{"compound": "otavite (cadmium carbonate)", "space_group": "No. 167", "method": "r²SCAN", "ΔE_f [eV per atom]": -1.50, "experiment": "formation enthalpy -750.6 kJ/mol"}
{"compound": "Mn3Ge2O(PO4)6", "space_group": "No. 148", "method": "r2SCAN+U", "average volume per atom [Å^3/atom]": 12.9}
{"compound": "NaReN2", "space_group": "P-6m2", "method": "r2SCANh", "calculated smallest valence-to-conduction band separation at the same k-point [eV]": 2.70, "calculated SOC-corrected band gap [eV]": 0.69, "crystallographic density D_x [g/cc]": 9.48, "E_hull (compound itself excluded from the hull) [meV atom⁻¹]": 12}
{"compound": "NaBa4Lu3H6O6", "space_group": "No. 14", "system": "site: Lu1", "method": "an estimate of Ce³⁺'s light (PBEsol ΔSCF and a learned potential's force constants)", "estimated Stokes shift for trivalent cerium [eV]": 0.41, "predicted full width at half maximum of each of the two Ce³⁺ emission sub-bands at room temperature [meV]": 346}
{"compound": "AlRh2S4(22-1) surface", "space_group": "No. 12", "method": "r2SCAN+rVV10", "work function φ [eV]": 5.49}
{"compound": "Pt5Al6O12", "space_group": "No. 189", "method": "r²SCAN", "bulk modulus B [GPa]": 202}
{"compound": "SrHf(BO3)2", "space_group": "R-3", "method": "r2SCAN+U ΔSCF, scaled to measurement", "est. lowest Eu(II) 4f-to-5d transition energy in absorption [eV]": 3.14}
{"compound": "Ta2FeAl3", "space_group": "No. 194", "method": "r²SCAN", "ΔE_f [eV per atom]": -0.37}